Simulation summary

KWO$_{3}$ (Pm$\bar{3}$m) / PET-MAD-S 1.6 (machine-learned potential) / volume 12 Å³/atom
Ti6GaSb (P-6m2), at 5 GPa / DFT (PBE) / volume 16 Å³/atom
Sn$_{2}$InN (P6$_{3}$/mmc) / DFT (PBEsol) / volume 20 Å³/atom
Pb$_{2}$TiSnO$_{6}$ (Pmm2), +1% biaxial strain in the (010) plane / MACE-MPA-0 (machine-learned potential) / volume 14 Å³/atom
ordered CdS$_{0.5}$Se$_{0.5}$ (R3m) / DFT-LDA / volume 26 Å³/atom
RuNiPt$_{2}$ (P4/mmm) / LAK / volume 14 Å³/atom
SnReS$_{3}$Se (P3m1), +1.2% uniaxial strain along [0001] / PBE+D3(BJ) / volume 20 Å³/atom
ordered In$_{0.75}$Ga$_{0.25}$P (I$\bar{4}$3m) / DFT (PBE) / volume 21 Å³/atom
ordered W$_{0.125}$Mo$_{0.875}$ (P2/m), -1.2% biaxial strain in the (100) plane / EAM (force field) / volume 15 Å³/atom
SnCuO$_{2}$ (P4mm) / optB88-vdW / volume 16 Å³/atom
ordered In$_{0.5}$Ga$_{0.5}$Sb (P3m1), -1% biaxial strain in the (0001) plane / DFT-LDA / volume 30 Å³/atom
Ga (Cmce), -2.4% uniaxial strain along [010] / MACE-MPA-0 (machine-learned potential) / volume 20 Å³/atom; vs experimental value: unstrained Ga (Cmce): volume = 19.47 Å³/atom (diffraction)